Computed values

r2SCAN+rVV10 gives C8H14Cl4O5Sn2 (P-1) a calculated electronic band gap of 4.58 eV.

hybrid DFT (HSE06) predicts that MgZn<sub>6</sub>V<sub>12</sub>O<sub>24</sub> (magnesium zinc vanadium oxide) (No. 1) has a calculated electronic band gap of 1.65 eV.

DFT (r2SCAN) gives Th3NpN6 (R-3) a nearest-neighbour bond length d(Np–N) of 2.18 Å and a nearest-neighbour bond length d(Th–N) of 2.40 Å.

DFT (r2SCAN) gives Y<sub>6</sub>Au<sub>2</sub>C (yttrium gold carbide) (No. 14) a volume of 25.5 Å3/atom.

DFT (r2SCAN) predicts that Ca3Ir4Ge4 (I-43m) has a real part of the dielectric function at 633 nm of 2.6 and an imaginary part of the dielectric function at 633 nm of 10.

DFT (r2SCAN) predicts that Gd<sub>2</sub>SeCl<sub>4</sub> (No. 15) has a nearest-neighbour bond length d(Gd–Cl) of 2.72 Å and a nearest-neighbour bond length d(Gd–Se) of 2.88 Å.

DFT (r2SCAN) predicts that the Cu-Zn-Ga compound Cu<sub>6</sub>Zn<sub>2</sub>Ga (No. 12) has a rigidity modulus of 38.8 GPa, a Young's modulus of elasticity of 107 GPa, a Poisson ratio (ν) of 0.37, a density of 8.77 g/cm^3, a K of 141 GPa and a universal anisotropic index of 6.6.

r2SCAN+U+rVV10 gives CsKMnBr<sub>4</sub> (cesium potassium manganese bromide) (No. 11) a site-averaged Mn spin moment (incl. induced contributions) of 5 μB.

DFT (r2SCAN) gives AgCu<sub>3</sub>Ta<sub>4</sub>O<sub>12</sub> (silver copper tantalum oxide) (No. 204) a formation enthalpy of -2.22 eV per atom.

DFT (r2SCAN) predicts that the Ir-Hf-Al compound Ir<sub>2</sub>HfAl (No. 123) has a magnitude of C<sub>Q</sub>(Al) of 1.20 MHz and a max. NQR freq. (Al) of 0.359 MHz.

DFT (r2SCAN) gives HfNbP (hafnium niobium phosphide) (No. 62) a ratio of absorption cross-section to particle volume for a small sphere suspended in water at wavelengths of 400 to 700 nm of 13 μm²/μm³ and a ratio of absorption cross-section to particle volume for a small sphere suspended in water at wavelengths of 700 to 1350 nm of 4.7 μm²/μm³.

DFT (r2SCAN) gives Sr2Mg(BO3)2 (R-3m) an electric field gradient (EFG) V<sub>zz</sub> at oxygen nuclei of -5.94 ×10²¹ V/m², a (V<sub>xx</sub> − V<sub>yy</sub>)/V<sub>zz</sub> at the O site of 0.67, a magnitude of C<sub>Q</sub>(O) of 3.68 MHz and a max. NQR freq. (O) of 1.03 MHz.

DFT (r2SCAN) gives AcInTeO<sub>6</sub> (No. 163) an electron DOS effective mass of 0.41 m_e, an effective density of states at the conduction band edge at 300 K of 6.6e+18 cm^-3, an energy separation between the two lowest conduction bands of 1.01 eV, an effective mass of a hole (m*<sub>h</sub>) of 4.4 m_e, a density-of-states mass m<sub>d</sub>* for holes of 13 m_e and an effective density of states at the valence band edge at 300 K of 1.1e+21 cm^-3.

r2SCAN+SOC gives RbHSO<sub>4</sub> (rubidium bisulfate) (No. 7) a valence-band spin splitting Δ<sub>v</sub> of 0.00 meV and a CB spin splitting of 0.00 meV.

DFT (r2SCAN) predicts that the Ag-Au-Zn compound Ag<sub>2</sub>AuZn<sub>5</sub> (No. 139) has a Bader volume averaged over Ag sites of 17.5 Å3, a Bader volume averaged over Au sites of 21.0 Å3 and a Bader volume averaged over Zn sites of 13.1 Å3.

DFT (r2SCAN) predicts that the Mg-Zr-In compound Mg<sub>3</sub>ZrIn<sub>4</sub> (No. 139) has a magnitude of C<sub>Q</sub>(In) of 173 MHz and a max. NQR freq. (In) of 26.8 MHz.

DFT (r2SCAN) gives the Ta-V-W compound Ta<sub>3</sub>V<sub>8</sub>W (No. 156) a Bader volume averaged over Ta sites of 17.5 Å3, a Bader volume averaged over V sites of 12.8 Å3 and a Bader volume averaged over W sites of 21.5 Å3.

DFT (r2SCAN) predicts that BaZrTeO6 (P-31c) has a rate of change of the band gap with pressure of 29.7 meV/GPa, a calculated slope of E<sub>g</sub> versus the natural logarithm of volume of -2.35 eV, a calculated slope of the minimum direct gap vs. ln(V/V<sub>0</sub>) of -2.35 eV and a K of 79.4 GPa.

DFT (r2SCAN) gives Y<sub>2</sub>CoNiSi<sub>4</sub> (yttrium cobalt nickel silicide) (No. 38) a rigidity modulus of 69.7 GPa, a Young's modulus of elasticity of 178 GPa, a Poisson ratio (ν) of 0.28, a density of 5.25 g/cm^3, a K of 131 GPa and a universal anisotropic index of 0.20.

DFT (r2SCAN) gives Sc3Pd2Si4 (C2/m) an unscreened Drude plasma frequency ħω_p of 3.16 eV, a minimum principal-axis bare plasma energy ħω_p,min of 2.22 eV, a first (lowest) plasmon energy of 16.79 eV, a solar absorptance α<sub>s</sub> (opaque) of 47 %, a visible light transmission (VLT) through a 10 nm film of 25 % and a spectral width of the indefinite-permittivity range of 0.00 eV.

DFT (r2SCAN) gives Na<sub>2</sub>C<sub>2</sub> (sodium carbide) (No. 71) an average Bader charge of Na of 0.85 e and an average Bader charge of C of -0.85 e.

DFT (r2SCAN) predicts that SrCu3Ga (Imma) has an imaginary dielectric function ε<sub>2</sub> (interband only) at 0.5 eV of 107, an imaginary dielectric function ε<sub>2</sub> (interband only) at 0.75 eV of 77, an imaginary dielectric function ε<sub>2</sub> (interband only) at 1 eV of 42, an imaginary dielectric function ε<sub>2</sub> (interband only) at 1.25 eV of 29, an imaginary dielectric function ε<sub>2</sub> (interband only) at 1.5 eV of 22 and an imaginary dielectric function ε<sub>2</sub> (interband only) at 2 eV of 9.6.

DFT (r2SCAN) predicts that the Ce-Tc-Cu compound Ce<sub>2</sub>Tc<sub>3</sub>Cu (No. 12) has a spectral width of the indefinite-permittivity range of 0.00 eV and an average interband ε₂ between 800 and 2500 nm of 69.

r2SCAN+U+rVV10 gives MoF4 (P1) a B<sub>0</sub> of 45 GPa.

DFT (r2SCAN) predicts that the Mg-In-Ga compound Mg<sub>12</sub>InGa<sub>3</sub> (No. 123) has a spectral position of the reflectivity minimum of 510 nm and a reflectance at the dip minimum of 78 %.

DFT (r2SCAN) predicts that Sc<sub>2</sub>VC<sub>2</sub> (scandium vanadium carbide) (No. 15) has a volume of 13.6 Å3/atom.

r2SCAN+rVV10 predicts that AgGe<sub>3</sub>Te<sub>4</sub> (No. 44) has an average Bader charge of Ag of 0.18 e, an average Bader charge of Ge of 0.40 e and an average Bader charge of Te of -0.35 e.

DFT (r2SCAN) gives sanmartinite (zinc tungstate) a rigidity modulus of 55.3 GPa, a Young's modulus of elasticity of 149 GPa, a Poisson ratio (ν) of 0.35, a density of 7.91 g/cm^3, a K of 158 GPa and a universal anisotropic index of 0.97. In experiments on it, the density is 7.87 g/cm³ and the bulk modulus is 145 GPa (wolframite, powder, high-pressure x-ray diffraction).

r2SCAN+rVV10 gives La<sub>4</sub>RhAsTe<sub>2</sub> (No. 10) a normalized first moment of the occupied Te 5p projected density of states about E<sub>F</sub> of -3.43 eV.

DFT (r2SCAN) predicts that the La-Y-Cu compound LaYCu<sub>2</sub> (No. 38) has a minimum Cu–Cu interatomic distance of 2.68 Å, a nearest-neighbour bond length d(Y–Cu) of 2.87 Å and a nearest-neighbour bond length d(La–Cu) of 2.96 Å.

DFT (r2SCAN) gives CuSnAs (copper tin arsenide) (No. 156) a reflectance at 450 nm of 62 %, a reflectance at 550 nm of 63 %, a reflectance at 633 nm of 66 % and a reflectance at 650 nm of 66 %.

DFT (r2SCAN) gives alpha-gadolinium sesquisulfide a volume of 22.2 Å3/atom. Experimentally, it has a volume of 22.06 Å³/atom (293 K, diffraction).